L10-ordered FePt, (001)-plane biaxial strain: -1%
functional: PW91
magnetic moment per atom: 1.6 Bohr magnetons per atom
expt.: unstrained FePt (P4/mmm): net moment = 1.7 μB/atom